DFT results

Sc2Te3 (No. 70) was studied in HISS, where its calculated band gap equals 0.98 eV.

Within r2SCAN meta-GGA, a (010)-oriented BaBi2O6 surface (No. 70) (film thickness 4.0 Å) is found to have a calculated band gap of 1.86 eV. When bulk BaBi2O6 (PbSb2O6 type, P-31m) is measured, the band gap is 1.93 eV.

Within v2-sregTM, a thin film exposing the (0001) face of InZr3 (~10 Å thick, outermost In replaced by Al) is found to have a calculated band gap of 0.00 eV.

Within HSE06+D3(BJ), a sheet of Re2SSeTe2 (P-1) (3 layers) is found to have a calculated band gap of 1.34 eV.

a (101)-oriented B2FeMn2 surface (No. 127) (film thickness 7.7 Å) was studied in HISS, where its calculated band gap equals 0.00 eV.

a (110)-oriented CdO4Rb2Zn2 surface (No. 12) (film thickness 13.1 Å) was studied in r²SCAN+D4 (remark: doubtful: the cells may differ in a second way, such as a distortion that only some of them made, so their differences needn't come from the stated change), where its calculated band gap equals 2.09 eV.

In3Rh2 (No. 164) was studied in WC, where its calculated band gap equals 0.00 eV.

The (010) surface of Ba2Cu3O5 (Immm) (5.9 Å film) was studied in HISS, where its calculated band gap equals 0.00 eV.

Br2HfI4Tl2 (No. 12) was studied in DFT-LDA, where its calculated band gap equals 2.03 eV.

The (110) surface of Pb2SSe (I41/amd) (8.5 Å film) was studied in r²SCAN+rVV10, where its calculated band gap equals 1.44 eV. As measured, bulk PbS0.5Se0.5 (alloy, Fm-3m) has a band gap of 0.33 eV (300 K).

Au4HfHg (No. 12) was studied in HISS, where its calculated band gap equals 0.00 eV.

Within r²SCAN+SOC, YCuP (I41md) is found to have a calculated band gap of 0.00 eV.

HgSe2TeZn2 (No. 156) was studied in r2SCAN meta-GGA, where its calculated band gap equals 0.43 eV.

Ba3Mo2O9 (No. 167) was studied in GGA-PBEsol, where its calculated band gap equals 2.78 eV.

Within HSE06 hybrid DFT, Pd7Pt2 (No. 189) is found to have a calculated band gap of 0.00 eV.

Within HSE06 hybrid DFT, Al3As2P (No. 119) is found to have a calculated band gap of 2.14 eV.